DFT results

Within revPBE, 4H-SiC (+3% equibiaxial strain in (0001)) is found to have a theoretical smallest valence-to-conduction band gap at the same k-point of 3.205 eV. In experiments on unstrained SiC (3C, F-43m), the smallest direct gap is 6.0 eV (298 K).

Within HSE03, TiGe (F-43m) is found to have a theoretical smallest valence-to-conduction band gap at the same k-point of 0.570 eV.

HfSnO4 (I41md) (at 15 GPa) was studied in revTPSS, where its theoretical smallest valence-to-conduction band gap at the same k-point equals 2.833 eV.

Al2O3 (R3m) ([11-20] axis strained uniaxially by +0.75%) was studied in HSE06@PBE, where its theoretical smallest valence-to-conduction band gap at the same k-point equals 5.726 eV. Experimentally, unstrained Al2O3 (α, R-3c) has a band gap of 8.8 eV (direct).

Within MS2, PbCsI3 (Pm-3m) is found to have a theoretical smallest valence-to-conduction band gap at the same k-point of 1.301 eV.

Within PBE+D3(BJ), corundum-type In2O3 (+2% equibiaxial strain in (0001)) is found to have a theoretical smallest valence-to-conduction band gap at the same k-point of 0.859 eV. In experiments on unstrained In2O3 (cubic bixbyite, Ia-3), the band gap is 2.7 eV (single crystal, photoemission).

A sheet of MoS2 (+1.5% uniaxial strain in its plane, at right angles to a shortest lattice vector, other dimensions held) was studied in SCAN, where its theoretical smallest valence-to-conduction band gap at the same k-point equals 1.686 eV.

Within HSEsol, CuScO2 (P63/mmc) (on the lattice of CuInO2) is found to have a theoretical smallest valence-to-conduction band gap at the same k-point of 3.837 eV. When unstrained CuScO2 (3-layer polytype, R-3m) is measured, the optical gap is 3.88 eV (powder, UV-vis absorption spectra).